At the HSE level, Ba2MgS2I2 in I4/mmm shows a calculated widest band gap in the vicinity of the Fermi level of 3.310 eV and a calculated energy separation between the highest filled and lowest empty states of 3.310 eV.
At the AM05 level, a Ta-for-Ca substitution (Ta_Ca) in orthorhombic CaO3Zr in Pnma, #62 (x_Ta = 12.5%) shows a calculated widest band gap in the vicinity of the Fermi level of 2.883 eV and a calculated energy separation between the highest filled and lowest empty states of 0.397 eV.
At the WC level, Al2Ga2P3Sb in Pm, #6 shows a calculated widest band gap in the vicinity of the Fermi level of 0.475 eV and a calculated energy separation between the highest filled and lowest empty states of 0.475 eV.
According to PBEsol+D3(BJ), an As-for-Bi substitution (As_Bi) in BGO (Bi4Ge3O12) (site fraction 1/8) has a calculated widest band gap in the vicinity of the Fermi level of 3.506 eV and a calculated energy separation between the highest filled and lowest empty states of 3.506 eV. In the lab, undoped Bi4Ge3O12 (eulytite, I-43d) shows a band gap of 4.1 eV (298 K, approximate).
At the HSE level, cubic antiperovskite Ca3GeO in Pm-3m shows a calculated widest band gap in the vicinity of the Fermi level of 0.545 eV and a calculated energy separation between the highest filled and lowest empty states of 0.545 eV. Experiment gives Ca3GeO (Imma) an optical gap of 0.8 eV (from a Tauc plot for a direct gap, at room temperature, by diffuse reflectance, on a pressed powder).
According to GW (G0W0 from r²SCAN), Hf3N2O3 in Cm has a calculated widest band gap in the vicinity of the Fermi level of 4.566 eV and a calculated energy separation between the highest filled and lowest empty states of 4.566 eV.
At the HSE level, a Mo-for-Nb substitution (Mo_Nb) in Ba2LaNbO6 in R-3, #148 (site fraction 1/4) shows a calculated widest band gap in the vicinity of the Fermi level of 2.176 eV, a calculated energy separation between the highest filled and lowest empty states of 1.538 eV, a total spin magnetic moment of the cell of 1 μ_B and a highest spin moment of any atom of 0.797 μ_B.
At the HSE06+D3(BJ) level, a Sn-for-Se substitution (Sn_Se) in β-InSe (site fraction 1/16) (remark: doubtful) shows a calculated widest band gap in the vicinity of the Fermi level of 0.366 eV. In experiments on undoped InSe (P63/mmc), the band gap is 1.34 eV (single crystal, 17 K, optical absorption edge).
At the DD-RSH-CAM level, a P-for-Al substitution (P_Al) in 2H delafossite AlCuO2 (site fraction 1/8) shows a calculated widest band gap in the vicinity of the Fermi level of 2.928 eV and a calculated energy separation between the highest filled and lowest empty states of 2.928 eV.
At the DD-RSH-CAM level, HMnNiO3 in Cmc21, #36 shows a calculated widest band gap in the vicinity of the Fermi level of 4.883 eV, a calculated energy separation between the highest filled and lowest empty states of 4.883 eV and a highest spin moment of any atom of 3.586 μ_B.
According to r²SCAN+D3(BJ)-ATM, chalcopyrite N2SnZn in I-42d, #122 has a calculated widest band gap in the vicinity of the Fermi level of 0.409 eV and a calculated energy separation between the highest filled and lowest empty states of 0.409 eV.
At the HSE level, a Sn-for-Ga substitution (Sn_Ga) (next to 3 As and 1 Se) in As3Ga5Se3 in Pmm2, #25 (site fraction 1/30) shows a calculated widest band gap in the vicinity of the Fermi level of 1.248 eV and a calculated energy separation between the highest filled and lowest empty states of 0.000 eV. In the lab, undoped Ga2.5As1.5Se1.5 (alloy, sphalerite, F-43m) shows a band gap of 1.6 eV (conductivity and Hall vs temperature).
At the BLYP+D3(BJ) level, an I-for-Se substitution (I_Se) (site 2 of 4) in Ga3In5Se4Te4 in P3m1, #156 (site fraction 1/12) shows a calculated widest band gap in the vicinity of the Fermi level of 0.259 eV and a calculated energy separation between the highest filled and lowest empty states of 0.000 eV.
According to HSE, AlO6Sc2V in R3, #146 (remark: doubtful) has a calculated widest band gap in the vicinity of the Fermi level of 3.040 eV.
According to r²SCAN+rVV10, Cs substituting for K (12-fold site) in K3CrO8 in I-42m (1 in 6) has a calculated widest band gap in the vicinity of the Fermi level of 2.472 eV and a calculated energy separation between the highest filled and lowest empty states of 2.472 eV.
According to DFT-LDA, Ag substituting for Al in wurtzite AlN in P63mc (1 in 36) has a calculated widest band gap in the vicinity of the Fermi level of 3.170 eV and a calculated energy separation between the highest filled and lowest empty states of 0.000 eV. In the lab, undoped AlN (wurtzite, P63mc) shows a band gap of 6.2 eV (298 K).
According to DFT-LDA, a neutral In vacancy (V_In) (site 4 of 4) in Al3In4P7 in R3m, #160 (cell size N_atoms = 42) (remark: doubtful) has a calculated widest band gap in the vicinity of the Fermi level of 0.557 eV.
At the evGW0@r²SCAN level, Ba2IP7 in P21/m, #11 shows a calculated widest band gap in the vicinity of the Fermi level of 2.777 eV and a calculated energy separation between the highest filled and lowest empty states of 2.777 eV.
At the DFT-LDA level, a neutral Cr interstitial in MgCrF6 in P312 (24-atom cell) shows a calculated widest band gap in the vicinity of the Fermi level of 0.914 eV and a calculated energy separation between the highest filled and lowest empty states of 0.914 eV.
At the DFT-LDA level, In6Se5S in P3m1 shows a calculated widest band gap in the vicinity of the Fermi level of 0.230 eV and a calculated energy separation between the highest filled and lowest empty states of 0.230 eV.
According to PBE0, Ag6O8SSi in I41/amd, #141 (remark: doubtful) has a calculated widest band gap in the vicinity of the Fermi level of 1.717 eV.
According to HSE, a Sb-for-Fe substitution (Sb_Fe) in βII-FeLi2O4Si (site fraction 1/4) (remark: doubtful) has a calculated widest band gap in the vicinity of the Fermi level of 2.666 eV.
At the mBJ level, a Ge-for-Ga substitution (Ge_Ga) (site 2 of 2) in ordered Ga0.8Al0.2As in Cm, #8 (site fraction 1/12) shows a calculated widest band gap in the vicinity of the Fermi level of 1.327 eV and a calculated energy separation between the highest filled and lowest empty states of 0.000 eV. Experimentally, Ga0.8Al0.2As (alloy, F-43m) has a band gap of 1.76 eV (film, low temperature, -400 mV bias, photocurrent onset).
According to r²SCAN50, PtS8Sn3 in R-3m, #166 has a calculated widest band gap in the vicinity of the Fermi level of 4.197 eV and a calculated energy separation between the highest filled and lowest empty states of 4.197 eV.